Compound & Space group & Case & experimental value & Method & Remark & Calculated electronic band gap [eV] \\
\hline
NH4NO2 & Imm2 & - & - & DD-r2SCANH & - & 8.02 \\
Ruddlesden–Popper PbCs₂I₂Cl₂ & - & - & optical gap = 3.04 eV & HSE06 & - & 3.10 \\
tetragonal CdHgGeSe₄ & I4̄ & - & - & HSE06 & - & 1.49 \\
tetragonal NbCuNa₂S₄ & P4̄2m & - & - & HSE06 & - & 3.01 \\
orthorhombic CdCaLi & Imma & - & - & r²SCAN & - & 0.00 \\
orthorhombic W₃Y₂Cs₂O₁₃ & Cmcm & spin polarization neglected & - & r²SCAN & - & 3.32 \\
cubic AgK₃Br₄ & Pm3̄m & - & - & HSE06 & - & 2.86 \\
triclinic Pr₃CBr₅ & P1̄ & - & - & HSE06 & 4f levels left out & 0.87 \\
tetragonal lead(IV) fluoride & I4/mmm & - & - & HSE06 & - & 3.91 \\
AgGaTe2 & I-42d & - & band gap = 1.15 eV & HSE06 & - & 1.19 \\
tetragonal YAgTe₂ & P4̄2₁m & - & - & r²SCAN & - & 1.12 \\
zinc orthosilicate phase II & - & - & Zn2SiO4 (willemite, R-3): band gap = 5.4 eV & HSE06 & - & 4.74 \\